- Pt-Ag compound Pt3Ag2 in P-3m1, (0001) facet, t_film = 11.8 Å: DFT-r2SCAN average nearest-neighbor distance 2.766 Å, slab thickness d between the centres of the outermost atoms 9.541 Å, shortest interatomic distance 2.766 Å
- CsMnBiCl6 in P312, neutral Cs interstitial, 27-atom cell: DFT-r2SCAN net spin magnetisation per cell 14 Bohr magnetons, largest local magnetic moment (spin contribution) 4.494 Bohr magnetons
- V in Im-3m, (10-11) surface, 10.2 Å film: DFT-r2SCAN DOS within ~0.2 eV of EF 1.540 states/eV per atom
- barium gold arsenide BaAu4As2 in C2/m, (010) facet, t_film = 13.2 Å: DFT-HSE06 E_vac − E_CBM 3.9 eV
- cobalt nickel silicide Co3NiSi8 in C2/m, neutral antisite Co on the Si sublattice (site 4 of 4), simulation box of 36 atoms: TM (remark: doubtful) net spin magnetisation per cell 1.657 Bohr magnetons, largest local magnetic moment (spin contribution) 1.337 Bohr magnetons
- Na3Ba3SbBi2 in P31m, neutral Bi self-interstitial, simulation box of 27 atoms: DFT-HSE06 calculated energy gap between occupied and unoccupied states 0.195 eV, largest local magnetic moment (spin contribution) 0.163 Bohr magnetons
- Zn2Cd3Se2Te3 in Imm2: DFT-PBEsol enthalpy of formation -0.4 eV atom⁻¹
- La-Zr-Pd compound LaZrPd2 in P4/mmm, (110) facet, t_film = 4.7 Å: DFT-r2SCAN average nearest-neighbor distance 2.730 Å, slab thickness d between the centres of the outermost atoms 2.829 Å, shortest interatomic distance 2.597 Å
- rubidium potassium selenide RbKSe5 in Cm, (010) facet, t_film = 12.6 Å: r²SCAN+D3(BJ) E_surf 0.4 J/m²
- hafnium nickel telluride HfNi2Te3 in C2/m, (001) facet, t_film = 14.2 Å: DFT (LDA) WF 4.7 eV
- Mo2Se3Te in Pm, substitutional W impurity at the Mo site (next to 2 Mo, 5 Se and 1 Te), substitution level 1/8: optB86b-vdW (remark: doubtful: it includes the strain energy of another functional's geometry) substitution energy 0.4 eV
- Co4Ca2Ge3P in P4mm, substitutional Ni impurity at the Co site (next to 2 Ge and 2 P), with 25% nickel: DFT-r2SCAN lattice parameter a 3.930 Å, c-axis length 10.09 Å, mean distance between the dopant and its 4 nearest neighbours 2.296 Å, relative change in mean atomic volume 0.550 %
- Zr3Fe2Cu in P4/mmm: DFT-PBEsol atomic volume 16 A^3/atom
- scheelite ZrGeO4, substitutional Fe impurity at the Ge site, substitution level 1/8: DFT-r2SCAN substitution energy 2.0 eV
- Mg-Ho-Sn compound MgHoSn in I4/mmm: DFT-PBEsol spin polarisation near the Fermi level -83.86 %, largest local magnetic moment (spin contribution) 3.638 Bohr magnetons; vs measured: ordered moment 9.86 μB (for Ho, 2 K, neutron powder diffraction)
- CdZnHgSSe2 in P1: Stillinger-Weber (force field) atomic volume 25 A^3/atom